Simulation summary

Q: What does r2SCANh give for La11TcTe12S6 (Cm)?
A: The volume is 32.8 Å³/atom.

Q: What does r2SCAN give for CaLaAlHfO6 (#7)?
A: The volume is 11.9 Å³/atom.

Task: estimate the PBEsol result for Sc3SbO7 (#20).
Answer: volume 11.4 Å³/atom

Task: estimate the r2SCAN result for BaSc2Te4 (P2/m).
Answer: volume 36.0 Å³/atom

Q: What does r2SCAN+rVV10 give for GdIn17Ga18As36 (#115)?
A: The volume is 25.4 Å³/atom.

Q: What does r2SCAN give for NaLi2Sc4W3Mo2Co2 (#123)?
A: The volume is 18.9 Å³/atom.

Q: What does r2SCAN give for BaSr2Mn2O6(SeO3) (#4)?
A: The volume is 14.2 Å³/atom.

Task: estimate the r2SCAN result for BaNd2Ir2H12Te (#164).
Answer: volume 12.9 Å³/atom

Q: What does r2SCAN give for HeLa8N8 (F-43m)?
A: The volume is 17.9 Å³/atom.

Q: What does r2SCANh give for Hg4Ti6Ta4O25 (#2)?
A: The volume is 12.6 Å³/atom.

Task: estimate the r2SCAN+U+rVV10 result for Tl2W2O7 (#2).
Answer: volume 15.4 Å³/atom

Task: estimate the r2SCAN result for Al3Mo7N12 (P312).
Answer: volume 9.9 Å³/atom

Q: What does r2SCAN give for KLaTiOF6 (#4)?
A: The volume is 14.8 Å³/atom.

Task: estimate the r2SCAN+rVV10 result for CuSn2As3 (#36).
Answer: volume 25.4 Å³/atom

Q: What does r2SCAN+rVV10 give for HgZnBeTe3 (#31)?
A: The volume is 28.0 Å³/atom.

Q: What does HSE06 give for hollandite TiO2 (I4/m)?
A: The volume is 12.7 Å³/atom.
As measured, TiO2 (P42/mnm) has a volume of 10.38 Å³/atom (diffraction).

Q: What does r2SCAN+rVV10 give for In4Sb3Se (#121)?
A: The volume is 34.5 Å³/atom.

Q: What does r2SCAN give for Ag11V4O16 (#2)?
A: The volume is 14.7 Å³/atom.

Q: What does r2SCAN give for Li2GaAlGe2 (#115)?
A: The volume is 17.7 Å³/atom.

Q: What does r2SCAN give for (H3O)Ti2O3(HF)F3·2H2O (#2)?
A: The volume is 9.7 Å³/atom.

Task: estimate the r2SCAN+rVV10 result for NaScMgB3 (#164).
Answer: volume 13.9 Å³/atom

Task: estimate the r2SCAN result for Li2Si6O13 (#2).
Answer: volume 12.8 Å³/atom

Q: What does r2SCAN give for Te3SO12 (#2)?
A: The volume is 12.4 Å³/atom.

Q: What does r2SCAN give for AlNbN2 (P63mc)?
A: The volume is 10.7 Å³/atom.